First-principles data

[HSEsol] BaEr2CuO5 (space group Pnma) (remark: 4f moments left out): spin contribution to the Cu magnetic moment = 0.70 μB
[BEEF-vdW] Cu2O(SO4) (space group C2/m): spin contribution to the Cu magnetic moment = 0.53 μB [measured: ordered moment 0.86 μB (monoclinic dolerophanite, for Cu, 1.5 K, neutron powder diffraction)]
[HSEsol] Sr2CuO2Br2 (space group I4/mmm): spin contribution to the Cu magnetic moment = 0.66 μB
[BEEF-vdW] triclinic CuWO4 (space group P-1): spin contribution to the Cu magnetic moment = 0.57 μB [measured: ordered moment 0.67 μB (for Cu)]
[r²SCAN0] Cu3CdTi4O12 (space group Im-3): spin contribution to the Cu magnetic moment = 0.78 μB
[B3LYP] CuSiO3·H2O (space group R-3): spin contribution to the Cu magnetic moment = 0.75 μB
[r²SCAN+D3] Tl-2212 (Tl-2212): spin contribution to the Cu magnetic moment = 0.43 μB
[r²SCANh] santarosaite (copper metaborate): spin contribution to the Cu magnetic moment = 0.74 μB
[RPBE] Ba2CuTeO6 (space group C2/m) (remark: it relaxed far from the starting structure): spin contribution to the Cu magnetic moment = 0.54 μB
[DFT (r2SCAN)] BaCuB2O5 (space group C2): spin contribution to the Cu magnetic moment = 0.67 μB
[vdW-DF3-opt2] haydeeite (Cu3Mg(OH)6Cl2): spin contribution to the Cu magnetic moment = 0.62 μB
[vdW-DF2] YBCO (Ba2YCu3O7): spin contribution to the Cu magnetic moment = 0.00 μB
[HSE06+D3] Cu4O3 (space group I4_1/amd): spin contribution to the Cu magnetic moment = 0.70 μB [measured: ordered moment 0.46 μB (for Cu, on Cu²⁺, the only magnetic site, by neutron diffraction, on a natural single crystal)]
[r²SCAN+rVV10] BiCu3O2(SeO3)2Cl (space group Pmmn): spin contribution to the Cu magnetic moment = 0.68 μB
[r²SCAN+D3] CuAl2O4 (space group Fd-3m): spin contribution to the Cu magnetic moment = 0.69 μB
[r²SCANh] CuHg(SeO3)2 (space group P21/c): spin contribution to the Cu magnetic moment = 0.73 μB